Calculated properties

crystal, space group, system, method, remark, result, expt.
TlHgInBr5Cl, "P1, No. 1", -, SevenNet-l3i5 (machine-learned potential), -, heat of formation -0.84 eV atom⁻¹, -
(100) Ti3GaC surface, "P4/mbm, No. 127", 11.6 Å film, HISS, -, work function φ 2.64 eV, -
LiLa2FeO6, "R-3, No. 148", -, HSE, not the ground state, calculated max. energy gap near E_F 2.655 eV; calculated E_LUMO − E_HOMO 2.655 eV; largest atomic spin magnetic moment 2.712 Bohr magnetons, -
Ba4LaRu3O12, "C2/m, No. 12", "manganese at the ruthenium position (MnRu) (site 1 of 2), 1 in 6", GGA-PBEsol, -, substitution energy E_sub -2.06 eV, -
MnCo2Ge, "P4/mmm, No. 123", -, GGA-PBEsol, -, "near-Fermi-level density of states (DOS, window half-width ≈ 0.4 eV) 0.478 states/eV per atom; spin polarization ratio near the Fermi energy 48.45 %; largest atomic spin magnetic moment 2.969 Bohr magnetons", "MnCo2Ge (Fm-3m): ordered moment = 3.61 μB (for Mn, spin moment, neutron scattering)"
(11-20) Sc4C2SSe surface, "P-6m2, No. 187", 6.9 Å film, MACE-MPA-0 (machine-learned potential), -, specific surface energy 1.54 J/m^2, -
(001) In8Sn surface, "I4/mmm, No. 139", 7.5 Å film, rMS-RPBEl, -, calculated energy gap 0.00 eV, -
L12 FePt3, -, -, WC, not the ground state, "near-Fermi-level density of states (DOS, window half-width ≈ 0.4 eV) 1.089 states/eV per atom; spin polarization ratio near the Fermi energy -40.13 %; largest atomic spin magnetic moment 3.214 Bohr magnetons", "ordered moment = 3.3 μB (for Fe, neutron diffraction)"
Hf2Nb2Se3STe4, "P1, No. 1", -, r²SCAN+D3(BJ), -, heat of formation -0.99 eV atom⁻¹, -
Mg3YPd4, "P4/mmm, No. 123", -, r²SCAN, -, unit-cell parameter a 4.640 Å; c-axis length 6.425 Å, -
La3Pd, -, "slab model of the (100) surface, about 7 Å thick", HSE, -, work function φ 2.87 eV, -
La2ZnGa3Al4, P-4m2, "Sn substituting for Ga (5-fold site), 1 in 12", GGA-PBEsol, doubtful, substitution energy E_sub 0.69 eV, -